- SnTi2 (P63/mmc): rev-vdW-DF2 volume 18.0 Å³/atom; vs measured: volume 17.81 Å³/atom (diffraction)
- Ga3PdSr2 (P-6m2): r2SCAN net moment 0.00 μB/atom